Calculated properties

When Sr₂Ca₂P₂Se (I4/mmm) (at 1 GPa) is calculated with HSE06 hybrid DFT, the calculated lowest direct band-gap energy E_dir is 1.279 eV.
We ran HSE06 hybrid DFT on CsNaBr₂ (P4/nmm) and found that its calculated lowest direct band-gap energy E_dir is 5.221 eV and its direction-averaged hole mass m_h (harmonic mean) is 1.262 mₑ.
We ran LAK on RaPtCl₆ (R3̄m) and found that its calculated lowest direct band-gap energy E_dir is 2.184 eV.
Measurements on N2 (Pa-3) find an optical gap of 8.5 eV (film, 6 K, VUV absorption). When nitrogen (P6₃/mmc) (at 1 GPa) is calculated with DD-PBE0, the calculated lowest direct band-gap energy E_dir is 13.64 eV and the median optical excitation energy is 18.86 eV.
We ran r2SCAN meta-GGA on CdZnTe2 (Pna21) (-3.6% uniaxial strain along [001]) and found that its calculated lowest direct band-gap energy E_dir is 1.497 eV.
When Sr₂TaNO₃ (Immm) (+1.5% (001) biaxial strain) is calculated with HSE06 hybrid DFT, the calculated lowest direct band-gap energy E_dir is 1.797 eV, the total energy per atom referenced to zero strain is 6.152 meV atom⁻¹ and the direction-averaged in-plane stress σ_ip (positive for tension) is 4.533 GPa.
We ran HSE06+D3 on Ga₅Al₃Te₃Se₅ (P3m1) and found that its calculated lowest direct band-gap energy E_dir is 1.265 eV and its direction-averaged hole mass m_h (harmonic mean) is 0.288 mₑ.
We ran PBEsol+D3 on LiCdI3 (C2/m) (-1.6% uniaxial strain along [100]) and found that its calculated lowest direct band-gap energy E_dir is 2.567 eV.
Experiment gives Ga0.6In0.4P (alloy, F-43m) a band gap of 1.85 eV (approximate, 30-35 nm film made by In ion implantation into GaP(111) and annealing). We ran DFT (PBEsol) on In₂Ga₃P₅ (Cm) (uniaxial strain ∥ [010]: +1.2%) and found that its calculated lowest direct band-gap energy E_dir is 1.131 eV.
When KTlO (C2/m) (+1.6% uniaxial strain along [100]) is calculated with GW (G₀W₀@HSE06), the calculated lowest direct band-gap energy E_dir is 2.968 eV.
When Pb₂BiInS₅ (Cmc2₁) (using the Ba₂BiInS₅ cell parameters) is calculated with M08-HX, the calculated lowest direct band-gap energy E_dir is 4.512 eV.
When W₃MoO₁₂ (Pmmm) (+1.6% (010) biaxial strain) is calculated with DFT-LDA, the calculated lowest direct band-gap energy E_dir is 0.285 eV.
We ran GW (G₀W₀@r²SCAN) on Zn2STe (I-42d) and found that its calculated lowest direct band-gap energy E_dir is 2.831 eV.
We ran r²SCAN+D3(BJ)-ATM on C2H5N11O2 (P-1) (at 3 GPa) and found that its calculated lowest direct band-gap energy E_dir is 1.989 eV.
We ran GW (G₀W₀@r²SCAN) on Sn3HfSSe7 (Cm) (+1% uniaxial strain along [010]) and found that its calculated lowest direct band-gap energy E_dir is 1.105 eV.
We ran r2SCAN meta-GGA on Cs₂ScI₅ (P4/mmm) and found that its calculated lowest direct band-gap energy E_dir is 2.276 eV.
We ran HSE06 hybrid DFT on Pb₃MoO₆ (C2/m) and found that its calculated lowest direct band-gap energy E_dir is 1.977 eV and its median optical excitation energy is 5.937 eV.
We ran vdW-DF on Cd3ZnSe3Te (Pmm2) and found that its calculated lowest direct band-gap energy E_dir is 0.352 eV.
We ran HSE06+D3 on Rn (Fm3̄m) and found that its calculated lowest direct band-gap energy E_dir is 6.071 eV, its direction-averaged hole mass m_h (harmonic mean) is 1.553 mₑ, its isotropic shear modulus μ (Hill approximation) is 0.93 GPa, its aggregate Young's modulus Y (VRH) is 2.36 GPa, its second-order elastic constant C11 is 2.38 GPa and its second-order elastic constant C12 is 1.34 GPa.
We ran SG4 on C₄H₉N₅ (C2/c) (-1.5% (001) biaxial strain) and found that its calculated lowest direct band-gap energy E_dir is 5.164 eV.
We ran HSE06 hybrid DFT on Y₂GaAlN₄ (C2/m) (+1% uniaxial deformation along [010], cell otherwise fixed) and found that its calculated lowest direct band-gap energy E_dir is 2.800 eV, its total energy per atom referenced to zero strain is 1.174 meV atom⁻¹ and its longitudinal stress in uniaxial tension (+) or compression (−) is 3.368 GPa.
When Sc₅CuSe₆S₂ (R3m) ((0001) in-plane biaxial strain of +1%, no out-of-plane cell relaxation) is calculated with HSE06 hybrid DFT, the calculated lowest direct band-gap energy E_dir is 2.008 eV, the total energy per atom referenced to zero strain is 1.930 meV atom⁻¹ and the direction-averaged in-plane stress σ_ip (positive for tension) is 1.411 GPa.
We ran evGW0@r²SCAN on Ga₂TeS (R3m) (uniaxial strain ∥ [11̄00]: -3%) and found that its calculated lowest direct band-gap energy E_dir is 1.639 eV.
When BeCdSnGeP₄ (I4̄) (using the BeCdSnSiP₄ cell parameters) is calculated with HSE06 hybrid DFT, the calculated lowest direct band-gap energy E_dir is 1.811 eV.
When C₆H₄ClNO (P2₁) (+1% (100) biaxial strain) is calculated with HSE06+D3(BJ), the calculated lowest direct band-gap energy E_dir is 2.210 eV.
When CaAlSbS (R3m) is calculated with HSE06 hybrid DFT, the calculated lowest direct band-gap energy E_dir is 2.224 eV.
We ran HSE06 hybrid DFT on Mg2LaZnAs3 (P63/mmc) and found that its calculated lowest direct band-gap energy E_dir is 1.657 eV and its direction-averaged hole mass m_h (harmonic mean) is 0.229 mₑ.
When Sc₃AlN₄ (P2/m) (+0.75% (100) biaxial strain) is calculated with DFT (PBEsol) (remark: doubtful: the gap is so narrow that the bands may be crossed or inverted), the calculated lowest direct band-gap energy E_dir is 0.125 eV.
We ran ωB97X on NaInSnTe₄ (I4̄) and found that its calculated lowest direct band-gap energy E_dir is 5.991 eV.
When SrBa₄Se₄S (Immm) (using the SrPb₄Se₄S cell parameters) is calculated with HSE06 hybrid DFT, the calculated lowest direct band-gap energy E_dir is 2.563 eV.
In experiments on unstrained LiBi4Nb3O14 (C2/c), the band gap is 3.0 eV. We ran rev-vdW-DF2 on LiBi₄Nb₃O₁₄ (C2/c) (shear strain of +4.5% between the [001] and [010] directions) and found that its calculated lowest direct band-gap energy E_dir is 3.010 eV.
When a sheet of Sn2SeTe (+1% biaxial strain in its plane) is calculated with HSE06 hybrid DFT, the calculated lowest direct band-gap energy E_dir is 1.355 eV, the direction-averaged hole mass m_h (harmonic mean) is 0.236 mₑ, the total energy per atom referenced to zero strain is 1.359 meV atom⁻¹ and the average in-plane stress (tensile positive) is 0.449 N/m.